MgGd2Ge2 (P4/mbm): calculated and measured properties

### Lattice constant c
| source | value | notes |
|---|---|---|
| experiment | 4.283 Å | diffraction |
| experiment | 4.28 Å | X-ray diffraction |
| PBE+U | 4.315 Å | calculated |
| DFT (PBE) | 4.288 Å | calculated |
| DFT (PBEsol) | 4.224 Å | calculated |

### Volume
| source | value | notes |
|---|---|---|
| experiment | 22.77 Å³/atom | diffraction |
| SevenNet-0 (machine-learned potential) | 23.2 Å³/atom | calculated |
| r2SCAN meta-GGA | 22.95 Å³/atom | calculated |
| PBE+U | 23.26 Å³/atom | calculated |
| MACE-MPA-0 (machine-learned potential) | 23.24 Å³/atom | calculated |
| DFT (PBEsol) | 22.22 Å³/atom | calculated |
| DFT (PBE) | 23.15 Å³/atom | calculated |

### Lattice constant a
| source | value | notes |
|---|---|---|
| experiment | 7.29 Å | X-ray diffraction |
| experiment | 7.291 Å | diffraction |
| DFT (PBEsol) | 7.254 Å | calculated |
| DFT (PBE) | 7.348 Å | calculated |
| PBE+U | 7.342 Å | calculated |